{"formula": "2H-niobium diselenide", "xc": "r2SCAN+rVV10", "cell volume per atom [Å³/atom]": 22.5, "measured": "volume 21.44 Å³/atom (diffraction)"}
{"formula": "CuBC4N4 (copper(I) tetracyanoborate)", "sg": "P-43m", "case": "(111) in-plane biaxial strain of -1.2%", "xc": "DFT-LDA", "cell volume per atom [Å³/atom]": 14.9}
{"formula": "SrCa2Ga3", "sg": "P4/mmm", "xc": "PET-OMAD-S (machine-learned potential)", "cell volume per atom [Å³/atom]": 25.0}
{"formula": "AlBiO4", "sg": "Cmcm", "xc": "SevenNet-l3i5 (machine-learned potential)", "cell volume per atom [Å³/atom]": 12.4}
{"formula": "TlVTe3", "sg": "C2221", "xc": "GGA-PBEsol", "cell volume per atom [Å³/atom]": 27.8}
{"formula": "CaAuLi", "sg": "Cm", "xc": "GGA-PBEsol", "cell volume per atom [Å³/atom]": 21.3}
{"formula": "CsN2", "sg": "I4/mmm", "xc": "r²SCAN", "cell volume per atom [Å³/atom]": 25.8}
{"formula": "MgY2GeO6", "sg": "R-3", "xc": "BLYP", "cell volume per atom [Å³/atom]": 12.0}
{"formula": "IrAsTe", "sg": "P213", "xc": "PET-OMAD-S (machine-learned potential)", "cell volume per atom [Å³/atom]": 19.7}
{"formula": "Ba2RuInO6", "sg": "Fm-3m", "case": "(111) in-plane biaxial strain of +1.5%", "xc": "HSE", "remark": "not the ground state", "cell volume per atom [Å³/atom]": 14.0, "measured": "unstrained Ba2RuInO6 (P-3m1): volume 14.34 Å³/atom (diffraction)"}
{"formula": "VRh", "sg": "Pm-3m", "xc": "r²SCAN", "cell volume per atom [Å³/atom]": 13.9, "measured": "VRh (P4/mmm): volume 13.58 Å³/atom (diffraction)"}
{"formula": "Mg3Ga2O6", "sg": "R3m", "case": "(0001) in-plane biaxial strain of -1.6%", "xc": "GGA-PBEsol", "cell volume per atom [Å³/atom]": 10.9}
{"formula": "chalcopyrite CuGaS2", "sg": "I-42d", "case": "-2% uniaxial strain along [110]", "xc": "r²SCAN", "cell volume per atom [Å³/atom]": 18.4, "measured": "unstrained CuGaS2 (I-42d): volume 18.75 Å³/atom (diffraction)"}
{"formula": "ordered Mg0.25Cd0.75O", "sg": "Pmmm", "xc": "GGA-PBEsol", "cell volume per atom [Å³/atom]": 12.3}
{"formula": "Zr3O", "sg": "R-3c", "xc": "MACE-MPA-0 (machine-learned potential)", "cell volume per atom [Å³/atom]": 18.5, "measured": "volume 17.83 Å³/atom (diffraction)"}
{"formula": "BaAuZn2Ga", "sg": "I4mm", "xc": "GGA-PBEsol", "cell volume per atom [Å³/atom]": 21.5}